DFT results

| crystal | space group | case | functional | remark | result | experiment |
|---|---|---|---|---|---|---|
| luzonite (Cu3AsS4) | - | +3% uniaxial strain parallel to [100] | HSE03 | doubtful | calculated smallest direct gap 0.972 eV | unstrained Cu3AsS4 (I-42m): band gap 1.2 eV |
| TaIrSi2 | Pmc21 | - | LDA | - | energy of formation -0.32 eV per atom | - |
| Pd3Si2 | R-3m | +1.2% biaxial strain in the (0001) plane | PBEsol | - | volume 14.3 Å³ per atom | - |
| Ca3 Ga2 Mg6 Sr1 | R3m | - | PBEsol | - | density of states within about 0.4 eV of the Fermi level 0.633 states/eV per atom | - |
| Ba1 Ga2 O6 Pb1 | R-3 | - | MACE-MPA-0 (machine-learned potential) | - | energy of formation -1.90 eV per atom | - |
| AlInSbBi | Pmm2 | -2.4% biaxial strain in the (010) plane | PBEsol | - | energy relative to the unstrained cell 9.908 meV/atom; mean in-plane stress, positive in tension -2.013 GPa | - |
| TiNiSi2 | P4/nmm | - | PBEsol | - | bulk modulus 149 GPa | - |
| Cd5 S3 Te2 | I-4m2 | -1.5% uniaxial strain parallel to [001] | r2SCAN | - | energy relative to the unstrained cell 0.427 meV/atom; uniaxial stress, positive in tension -0.305 GPa | - |
| IrRh2Pt | I4/mmm | - | HSE06 | - | calculated band gap 0.00 eV | - |
| K1 S1 Se1 Tl1 | I212121 | - | r2SCAN | doubtful | mean electronic relative permittivity 5.511; long-wavelength refractive index (mean over directions) 2.348 | - |
| Nb5 S12 Ta1 Zr2 | P1 | - | TPSS | doubtful: it includes the strain energy of another functional's geometry | energy of formation -1.11 eV per atom | - |
| Cu3 S1 Se1 Tl1 | C2/m | - | PET-OMat-S (machine-learned potential) | - | shear modulus (Hill average) 11.37 GPa; Young's modulus (Hill average) 30.07 GPa; highest zone-centre vibration of the computed cell 310.4 cm⁻¹; Poisson's ratio (Hill average) 0.322; longitudinal speed of sound in a polycrystal 2.446 km/s; transverse speed of sound in a polycrystal 1.253 km/s | - |